tetragonal TaTcIrGa in P42/mmc, using the TaTcIrAl cell parameters | mBEEF | D(E) averaged from about 0.2 eV below to about 0.2 eV above E_F 0.123 states/eV per atom
orthorhombic Mn3Co3Ni2 in Immm | PBEsol+DMFT | max. long-lived d moment (PM state) 3.146 Bohr magnetons | largest instantaneous d-shell magnetic moment 3.402 Bohr magnetons
orthorhombic La2CoN3 in Immm | HSE06 hybrid DFT | volume 14.6 Å3/atom
orthorhombic SiSe2 in Ibam, +1.5% uniaxial deformation along [100], cell otherwise fixed | HSE06+D3 | mean nearest-neighbour (NN) spacing 2.275 Å | shortest Si nearest-neighbour distance 2.275 Å | first-shell Si bond distance (max.) 2.275 Å
tetragonal CrRh12Zn3 in P4/mmm, using the CrPt12Zn3 cell parameters | HSE06 hybrid DFT | D(E) averaged from about 0.4 eV below to about 0.4 eV above E_F 0.716 states/eV per atom | spin polarization ratio near the Fermi energy 11.23 % | largest local magnetic moment (spin contribution) 3.267 Bohr magnetons
tetragonal In2TiFCl4 in P4/mmm | BEEF-vdW | net spin moment 0.12 μB per atom
monoclinic InAl2GaAs2Bi2 in Cm | r2SCAN meta-GGA | volumetric mass density 5.863 g cm⁻³ | mean nearest-neighbour (NN) spacing 2.567 Å | length of lattice vector a 15.89 Å | lattice constant b 4.322 Å | c 7.467 Å | lattice parameter β (conventional cell) 117.1 deg
monoclinic Mg2Nb2O7 in C2/m | MACE-MPA-0 (machine-learned potential) | bulk modulus 99 GPa
baddeleyite (ZrO2), uniaxial strain ∥ [001]: -1.5% | r2SCAN meta-GGA | length of lattice vector a 5.150 Å | lattice constant b 5.259 Å | c 5.252 Å | volumetric mass density 5.826 g cm⁻³ | mean nearest-neighbour (NN) spacing 2.091 Å | shortest O nearest-neighbour distance 2.061 Å [experiment: ZrO2 (P21/c): a = 5.151, b = 5.212, c = 5.317 Å (high-resolution neutron powder diffraction, on the paper's own axes); unstrained ZrO2 (α, P21/c): density 5.68 g/cm³]
tetragonal Ca3Ag2In in P4/mmm | DFT (PBEsol) | bulk modulus 41 GPa
tetragonal Li4RhO4 in I4/m | SevenNet-l3i5 (machine-learned potential) (remark: without LO-TO splitting) | maximum zone-center phonon frequency (no LO-TO splitting) 676 cm⁻¹
C2H8ClN5O in P-1 | rVV10 (remark: doubtful) | conduction-band effective mass 4.28 mₑ
monoclinic S in C2/c, (100)-plane biaxial strain: -0.75% | HSE06+D3 | length of lattice vector a 12.92 Å | lattice constant b 10.45 Å | c 8.646 Å | volumetric mass density 1.913 g cm⁻³ | mean nearest-neighbour (NN) spacing 2.027 Å | shortest S nearest-neighbour distance 2.020 Å [experiment: unstrained S (Fddd): density 2.06 g/cm³ (293 K)]
monoclinic Ge2ZrF8 in C2/m | HSE06+BSE | binding energy of the first direct exciton 1.193 eV | photon energy of the first optically allowed exciton resonance 4.491 eV | real part of the complex refractive index at 589 nm with excitonic effects 1.861
tetragonal CaLaRu4Ge4 in P4/mmm | r2SCAN meta-GGA (remark: without LO-TO splitting) | maximum zone-center phonon frequency (no LO-TO splitting) 287 cm⁻¹
rhombohedral SrLu2HfO6 in R-3, (0001)-plane biaxial strain: -2% | r2SCAN meta-GGA | m_h* (harmonic average over directions) 3.110 mₑ
Ce2Ir3PdSi4 in P-4m2, at 2.5 GPa | DFT (PBEsol) | spin polarization ratio near the Fermi energy 7.91 % | largest local magnetic moment (spin contribution) 0.240 Bohr magnetons
orthorhombic K4Cu2AsSb in Amm2 | revTPSS (remark: doubtful: it includes the strain energy of another functional's geometry) | heat of formation -0.27 eV/atom
rhombohedral PbZrN2 in R-3m | r2SCAN meta-GGA | conduction-band effective mass 2.03 mₑ
monoclinic TaNbS4 in P2/m | r²SCAN+D3(BJ) | volumetric mass density 5.622 g cm⁻³ | mean nearest-neighbour (NN) spacing 2.463 Å | length of lattice vector a 5.833 Å | lattice constant b 3.366 Å | c 6.345 Å | lattice parameter β (conventional cell) 107.5 deg
TiV2Cr in Fm-3m | DFT (PBEsol) | bulk modulus 187 GPa
W2V2STe7 in P3m1, +2% biaxial strain in the (0001) plane, other dimensions held | PBEsol+DMFT | max. long-lived d moment (PM state) 0.828 Bohr magnetons | largest instantaneous d-shell magnetic moment 2.034 Bohr magnetons | quasiparticle mass enhancement factor m*/m_b 1.826
orthorhombic Co5Ni3Mn2 in Amm2 | DFT (PBEsol) | D(E) averaged from about 0.2 eV below to about 0.2 eV above E_F 1.377 states/eV per atom | spin polarization ratio near the Fermi energy 1.46 % | largest local magnetic moment (spin contribution) 1.371 Bohr magnetons
tetragonal Ti5WRe4 in P4/mmm, 4 GPa | r2SCAN meta-GGA | length of lattice vector a 3.090 Å | c 15.58 Å | volumetric mass density 13.04 g cm⁻³ | mean nearest-neighbour (NN) spacing 2.671 Å | mean bond length between the Re site and its 8 nearest neighbours 2.671 Å